iridium diboride in Pmmn | DFT (PBEsol) | volume 9 Å³/atom
Mg5HgO6 in C2/m | DFT (PBEsol) | volume 10 Å³/atom
Co₂GeZn₂ in P3̄m1, -1.6% uniaxial strain along [11-20] | DFT (PBEsol) | volume 13 Å³/atom
CsTe in Pbam | DFT-LDA | volume 40 Å³/atom
Ge₃OsSm in I4mm | r2SCAN meta-GGA | volume 20 Å³/atom
CuPt₄ in I4/m | DFT (PBEsol) | volume 14 Å³/atom
ZrNi2Cu in I4/mmm | r2SCAN meta-GGA | volume 13 Å³/atom
Br₂Cl₄CsInZn in C2 | PET-OMAD-S (machine-learned potential) | volume 32 Å³/atom
delafossite AgInO2 in R-3m, -1.6% biaxial strain in the (11-20) plane | r²SCAN-L | volume 15 Å³/atom [experimental value: unstrained AgInO2 (R-3m): volume 14.63 Å³/atom (diffraction)]
Ca2Cu2PAs in P-6m2, -0.8% uniaxial strain along [1-100] | r2SCAN meta-GGA | volume 19 Å³/atom
Ge₃O₈Sn in C2/m | PET-OMAD-S (machine-learned potential) | volume 10 Å³/atom
S₄SnV in P2/m | BEEF-vdW (remark: doubtful: it relaxed to a cell whose proportions differ from the given one's by over 8%) | volume 23 Å³/atom